DFT results

Q: What does DFT (r2SCAN) give for α-Sr2VO4 [I4/mmm] (+0.75% biaxial strain in the (110) plane)?
A: The net magnetization is 0.14 μ_B/atom.

Task: estimate the PBE+U result for EuPt4C [Pnma, no. 62].
Answer: net magnetization 1.17 μ_B/atom

Task: estimate the DFT-LDA result for CoNiSi [F-43m].
Answer: net magnetization 0.35 μ_B/atom

Task: estimate the DFT (PBE) result for CaIrO3 [Cmcm] (+1.6% biaxial strain in the (001) plane).
Answer: net magnetization 0.00 μ_B/atom
Measurements on unstrained CaIrO3 (Cmcm) find a saturation moment per atom of 0.008 μB (polycrystal, 5 K, SQUID magnetometry).

Task: estimate the DFT (PBEsol) result for beta-manganese(IV) oxide (remark: not the ground state).
Answer: net magnetization 1.00 μ_B/atom

Q: What does DFT (PBEsol) give for V2SbTe [P-6m2, no. 187] (remark: not the ground state)?
A: The net magnetization is 0.83 μ_B/atom.

Task: estimate the rev-vdW-DF2 result for ferrous selenide [Cmme, no. 67] (under biaxial strain of +1.5% in the (001) plane, other dimensions fixed).
Answer: net magnetization 0.00 μ_B/atom

Task: estimate the PBE+U result for TlMnSnF7 [Cmcm, no. 63].
Answer: net magnetization 0.00 μ_B/atom

Task: estimate the DFT (PBEsol) result for IrRhCo2 [Cm, no. 8].
Answer: net magnetization 0.61 μ_B/atom

Task: estimate the DFT (PBE) result for Ru2Co2Cu3Al7 [P4mm].
Answer: net magnetization 0.02 μ_B/atom

Task: estimate the DFT-LDA result for CeOTe [P3m1, no. 156] (-0.8% (11-20) biaxial strain).
Answer: net magnetization 0.01 μ_B/atom

Task: estimate the PBE+U result for K2MnGe2O6 [C222_1, no. 20].
Answer: net magnetization 0.46 μ_B/atom